According to r²SCAN, the (101) surface of tetragonal scheelite BiVO4 in I41/a (9.3 Å film) has a calculated E$_{g}$ (direct) of 2.971 eV.

In experiments on Mg0.4Cd0.6Te (alloy, F-43m), the band gap is 2.35 eV (film, 5 K). According to HSE03, the (100) surface plane of ordered Mg$_{0.4}$Cd$_{0.6}$Te in C2 (10.2 Å thick) has a calculated E$_{g}$ (direct) of 1.746 eV.

According to HSEsol, the (110) surface plane of Cu$_{2}$HfRb$_{2}$Te$_{4}$ in C2/m (11.9 Å thick) has a calculated E$_{g}$ (direct) of 1.260 eV.

According to LDA, the (100) surface plane of AsIn$_{5}$P$_{2}$Sb$_{2}$ in Imm2 (6.5 Å thick) has a calculated E$_{g}$ (direct) of 0.621 eV.

At the rVV10 level, an isolated sheet of Ag$_{2}$Cl$_{6}$Hf in P$\bar{3}$1m (1 monolayer) shows a calculated E$_{g}$ (direct) of 2.646 eV.

According to HISS, a (010)-oriented surface of RbTlCdSe2 in C2/m, #12 (4.4 Å film) has a calculated E$_{g}$ (direct) of 2.948 eV.

According to rVV10, an isolated sheet of AsBrCdHg in Pmma (thickness of 2 layers) has a calculated E$_{g}$ (direct) of 0.990 eV.

Experimentally, bulk CdCu2S4Si (orthorhombic, Pmn21) has a band gap of 2.45 eV. At the HISS level, the (100) surface plane of CdCu$_{2}$S$_{4}$Si in I$\bar{4}$2m (13.5 Å thick) shows a calculated E$_{g}$ (direct) of 2.499 eV.

At the HSE level, K2CdSiTe4 in I-42m shows a calculated E$_{g}$ (direct) of 1.944 eV.

At the optB86b-vdW level, ZrSSe in P2/m shows a calculated E$_{g}$ (direct) of 0.617 eV.

At the rVV10 level, a sheet of In4Se3S in Pm (1 layer) shows a calculated E$_{g}$ (direct) of 1.435 eV.

According to HSE, the (100) surface plane of Ca$_{2}$MoN$_{3}$ in P$\bar{1}$ (9.8 Å thick) has a calculated E$_{g}$ (direct) of 1.734 eV.